formula	symmetry	system	functional	remark	result	observed
BNbO4	I41/amd	-	r²SCAN	-	computed lowest direct band-gap energy E_dir 3.134 eV	-
Be2CdSSe2	Cmc21	-	GGA-PBEsol	-	me* 0.25 m_0	-
Sn2Se3 (tin sesquiselenide)	R-3m	-	LDA (VWN)	-	average DOS within approximately ±0.2 eV of the Fermi level 0.400 states/eV per atom	-
Sc2Cl2I3Br	P1	-	r2SCAN+D3(BJ)	-	average volume per atom 34.3 Å^3/atom	-
BaPtWO6	P312	-	GGA-PBEsol	doubtful	me* 2.36 m_0	-
A15 iron	-	biaxial ε∥ = +1.2%, (001) plane	r²SCAN	-	lowest q = 0 optical phonon frequency ν_opt (minus sign if imaginary) 95.51 cm⁻¹	-
Al6N5P	P31m	biaxial ε∥ = -2.4%, (0001) plane	r²SCAN	-	strain energy 18.48 meV per atom; mean in-plane normal stress in the tension-positive convention -10.82 GPa	-
α-rhombohedral boron	-	biaxial ε∥ = +1.2%, (0001) plane	DFT-LDA	-	average volume per atom 7.2 Å^3/atom	unstrained B (R-3m): volume 7.32 Å³/atom (diffraction)
ZrSnO4	Cmmm	-	QSGW	-	computed lowest direct band-gap energy E_dir 5.160 eV	-
Ba3AsBr3	Pm-3m	in the Sr3AsBr3 lattice	r²SCAN	without LO-TO splitting	highest Γ-point phonon frequency 168 cm⁻¹	-
Co3PtSi8	Pm-3m	-	r2SCAN-L	-	computed band gap 0.00 eV	-
PdSn2	I4/mcm	-	r²SCAN	-	average DOS within approximately ±0.2 eV of the Fermi level 0.390 states/eV per atom	-
In3Al3PN5	P3m1	-	MS-PBEl	-	average DOS within approximately ±0.4 eV of the Fermi level 0.101 states/eV per atom	-
BiVO4 (bismuth orthovanadate)	I41/a	in the InVO4 lattice	CAM-B3LYP	-	computed band gap 5.67 eV	-
WTaNb2C2	P3m1	-	PET-OMAD-S (machine-learned potential)	-	elastic constant C44 56.16 GPa; ν_VRH 0.332; longitudinal wave velocity of the polycrystalline aggregate 5.345 km s⁻¹; transverse wave speed cT in a polycrystalline solid 2.680 km s⁻¹; ΘD (elastic) 377.2 K	-
KAgPtF6	P312	-	r²SCAN	-	ΔHf -1.89 eV atom⁻¹	-